Computed values

At the HSE06 level, Sc₂AuAl (#123) shows a softest optical mode frequency at q = 0 (negative if unstable) of 89.60 cm⁻¹.
According to OFR2, Zr₆FeIn₂ (#189) (remark: doubtful: it includes the strain energy of another functional's geometry) has an enthalpy of formation of -0.3 eV atom⁻¹.
According to GFN1-xTB (tight binding), B₄P₂AsSb (#38) (remark: doubtful) has an average electron effective mass of 0.34 m₀.
At the LDA level, TaNb₅N₆ (#189) shows an enthalpy of formation of -1.6 eV atom⁻¹.
At the DD-RSH-CAM level, ZnCdSi₂Ge₂O₁₀ (#5) shows a computed bandgap energy of 5.8 eV.
According to PBEsol, Lu₂ZrIn (#123) has a second-order elastic constant C13 of 62.56 GPa, a second-order elastic constant C33 of 97.11 GPa, a second-order elastic constant C44 of 70.67 GPa, a ν_VRH of 0.253, a longitudinal sound velocity vl (polycrystalline) of 3.669 km s⁻¹ and an isotropic aggregate VS of 2.111 km s⁻¹.
According to SCAN+rVV10, Ga₅P₂As₂Sb (#160) has an average volume per atom of 23 Å³ per atom.
According to AM05, ScPdGe (#189) has an enthalpy of formation of -1.0 eV atom⁻¹.
According to PBEsol, AcRhH₆ (#166) has an enthalpy of formation of -0.5 eV atom⁻¹.
At the PET-OMAD-S (machine-learned potential) level, Ti₂NbIr (#40) shows a G_VRH of 62.19 GPa, a VRH Young's modulus of 166.2 GPa, a ν_VRH of 0.336, a longitudinal sound velocity vl (polycrystalline) of 5.002 km s⁻¹, an isotropic aggregate VS of 2.485 km s⁻¹ and a Debye temperature ΘD from the average sound velocity of 331.6 K.
At the SevenNet-l3i5+D3(BJ) (machine-learned potential) level, BaSn₂N₂ (#166) shows an enthalpy of formation of -0.3 eV atom⁻¹.
At the r2SCAN-L level, Mg₂NbPd₃ (#123) shows an average volume per atom of 16 Å³ per atom.
At the r2SCAN level, MgCd2Te3 (Cc) shows a softest optical mode frequency at q = 0 (negative if unstable) of 31.04 cm⁻¹.
According to LDA, zinc-blende CdS (#216) (uniaxial strain ∥ [111]: +1.6%) (remark: without LO-TO splitting) has a highest phonon wavenumber at q = 0 (without LO–TO splitting) of 244 cm⁻¹. Experimentally, CdS (F-43m) has a highest zone-centre phonon of 246 cm⁻¹ (film, 4.1 nm, 100 K, in situ resonant Raman).
At the PBEsol level, TaNb3C2As2 (P3m1) shows a bulk modulus of 226 GPa.
At the HISS level, Hf₂Sn₃S₁₀ (#164) shows a computed min. direct gap of 2.839 eV.
According to vdW-DF3-opt2, Y₂ScInN₄ (#47) has an average volume per atom of 13 Å³ per atom.
At the PBEsol level, LaAu₂AgGa₂ (#164) shows a ρ(300 K) of 39 μΩ-cm.
At the r2SCAN level, MoGeO₂ (#166) (uniaxial strain ∥ [112̄0]: -3%) shows a density of states within about 0.2 eV of the Fermi energy of 0.329 states/eV per atom, an average band velocity magnitude at EF of 6.358 10⁵ m/s and a tension-positive uniaxial stress of -7.101 GPa.
At the optB88-vdW+SOC level, TiIrCoIn (#216) (in the ScIrCoIn lattice) shows a magnetization M of 0.3 μB/atom.
At the optB86b-vdW level, LaCu₂Sn₃ (#191) shows a computed bandgap energy of 0.0 eV.
According to PBEsol, Rb₅InC₂O₆F₂ (#6) (remark: doubtful) has a directional harmonic mean hole mass ⟨1/mh*⟩⁻¹ of 1.916 m₀.
At the HSE06+D3(BJ) level, Zr₂SSe₂Te (#8) ([010] axis strained by -1.5%, remaining dimensions unchanged) shows a computed bandgap energy of 0.0 eV.
According to HSE12s+SOC, alpha-TiPt (remark: without LO-TO splitting) has a highest phonon wavenumber at q = 0 (without LO–TO splitting) of 268 cm⁻¹.